First-principles data

| crystal | symmetry | system | method | remark | result | experiment |
|---|---|---|---|---|---|---|
| CsRbLi₂Se₂ | P4mm, #99 | - | LDA | - | hole effective mass (harmonic mean over directions) 0.830 m_0 | - |
| InGaO3 | Cmc21 | -0.75% uniaxial strain along [100] | MACE-MPA-0+D3(BJ) (machine-learned potential) | - | lowest ω_opt(Γ) (< 0 if imaginary) 68.60 cm-1 | - |
| AlNbO₄ | P2/c, #13 | - | HSE06 | - | ΔEf -2.91 eV/atom | - |
| Rb2Cs2Zn4As3P | Cm | - | PBEsol | - | hole effective mass (harmonic mean over directions) 0.105 m_0; VRH shear modulus G 23.78 GPa; VRH Young's modulus 58.15 GPa; ω_max(Γ) of the simulation cell 306.2 cm-1; energy relative to the composition-weighted average of RbCsZn₂P₂ and RbCsZn₂As₂ in their P3̄m1 forms 2.801 meV per atom; Voigt-Reuss-Hill Poisson ratio ν_VRH 0.223 | - |
| TlIrTe₂ | P3̄m1, #164 | constrained to the KIrTe₂ lattice | HISS | - | lowest ω_opt(Γ) (< 0 if imaginary) 31.96 cm-1 | - |
| Ba₂PbF₆ | Immm, #71 | (010) biaxial strain, ε = -0.8% | HSE06 | - | mean atomic volume 18.9 Å3/atom | - |
| RbLiZnF6 | P312 | - | WC | doubtful: a missing or small moment may come from starting with too little spin, or none | lowest ω_opt(Γ) (< 0 if imaginary) 68.00 cm-1 | - |
| V₅Al | Cmmm, #65 | constrained to the Nb₅Al lattice | r²SCAN+D3(BJ)-ATM | - | electronic density of states near the Fermi level (within about 0.2 eV) 1.334 states/eV per atom | - |
| Ga₃Al₂PAs₄ | R3m, #160 | - | GFN1-xTB (tight binding) | - | mean atomic volume 22.7 Å3/atom | - |
| TiTe | Pnma, #62 | - | PBEsol | - | mean atomic volume 20.6 Å3/atom | TiTe (P63/mmc): volume = 20.34 Å³/atom (diffraction) |
| NiCu₂Sn₂ | P6̄m2, #187 | - | PBEsol | - | electronic density of states near the Fermi level (within about 0.2 eV) 0.258 states/eV per atom | - |
| NaAg₃ZrSe₄ | P4̄3m, #215 | - | r2SCAN | - | lowest ω_opt(Γ) (< 0 if imaginary) 34.14 cm-1; ε∞ (isotropic average) 5.224; directionally averaged long-wavelength refractive index 2.286; Δn (ne − no) 0.000 | - |